Simulation summary

- TiRh₂Sn₂ (Pmmn, No. 59): r2SCAN density of states at the Fermi level with spin-orbit coupling 0.40 per eV per atom
- NiGa2VO6 (C2/c): r2SCAN+U unsigned quadrupole coupling constant (QCC) of Ga 11.6 MHz, highest pure quadrupole resonance frequency of gallium 6.18 MHz, electric field gradient Vzz at V 1.73 ×10²¹ V/m², asymmetry parameter η of the V EFG tensor 0.90, unsigned quadrupole coupling constant (QCC) of V 2.17 MHz, highest pure quadrupole resonance frequency of vanadium 0.425 MHz
- half-Heusler zirconium nickel tin: r2SCAN ratio of bulk to shear moduli (K/G) 1.63, longitudinal wave velocity 5.54 km/s, transverse speed of sound 3.22 km/s, average elastic wave velocity vm 3.57 km/s, Debye temperature θD 398 K, minimum lattice thermal conductivity 0.93 W/m-K [measured: Debye temperature = 398 K (from elastic constants, speeds of sound)]
- RbNaAgSb (P2₁/m, No. 11): r2SCAN+rVV10 shifted to the HSE06 gap computed blueshift of the absorption onset from the bandgap 0.49 eV, energy at which direct absorption first reaches 10 per micrometre 2.18 eV, optical absorption coefficient for vertical transitions at a wavelength of 589 nm 9.7 per μm, η_max of an ideal 0.5 μm thick solar cell (direct transitions only) 19.2 %